## BaS (P63/mmc)
PET-OMat-S (machine-learned potential) results
average volume per atom: 33.9 Å³ per atom
measured: BaS (Fm-3m): volume = 32.58 Å³/atom (diffraction)

## trigonal KTlI₂ (potassium thallium iodide) (P-3m1, No. 164)
DFT (PBE) results
average volume per atom: 45.7 Å³ per atom

## trigonal Hf₅S₉Se (P3m1, No. 156)
MACE-MPA-0+D3(BJ) (machine-learned potential) results
remark: without LO-TO splitting
highest phonon wavenumber at q = 0 (without LO–TO splitting): 332 cm-1

## monoclinic TaTiO₄ (tantalum titanium oxide) (P2₁/c, No. 14)
DFT (PBE) results
density ρ: 7.667 g/cm³
mean nearest-neighbour distance: 2.016 Å
cell parameter a: 5.020 Å
length of lattice vector b: 5.016 Å
lattice parameter c: 5.044 Å
interaxial angle β in the conventional cell: 93.04 degrees

## ZrPtGe (F-43m)
HSEsol results
calculated band-gap energy: 1.62 eV

## zinc blende indium(III) phosphide (F-43m, No. 216), -1.5% axial strain in the [110] direction
SevenNet-0+D3(BJ) (machine-learned potential) results
strain energy: 1.362 meV/atom
axial stress under uniaxial loading (tensile positive): -1.137 GPa

## Mo4SeTe7 (Pm)
WC results
directionally averaged hole effective mass (harmonic mean): 2.039 mₑ

## tetragonal intermetallic Al₂CoNi (P4/mmm, No. 123)
MACE-MPA-0 (machine-learned potential) results
average volume per atom: 11.8 Å³ per atom

## cubic MgZnGa₄O₈ (magnesium zinc gallium oxide) (F-43m, No. 216)
GFN1-xTB (tight binding) results
softest optical mode frequency at q = 0 (negative if unstable): 66.00 cm-1

## rhombohedral AlBNAs (R3m, No. 160)
DFT (PBEsol) results
softest optical mode frequency at q = 0 (negative if unstable): 151.8 cm-1

## tetragonal Y₂Sc₄AlN₇ (yttrium scandium aluminum nitride) (I4mm, No. 107)
DFT (PBEsol) results
density ρ: 4.816 g/cm³
mean nearest-neighbour distance: 2.157 Å
cell parameter a: 3.237 Å
lattice parameter c: 31.77 Å
⟨d_NN⟩ (Al site, 6-fold coordination): 2.214 Å

## Rb3As5O9 (P31m), on the lattice of Cs3As5O9
DFT (r2SCAN) results
remark: doubtful
directionally averaged hole effective mass (harmonic mean): 2.173 mₑ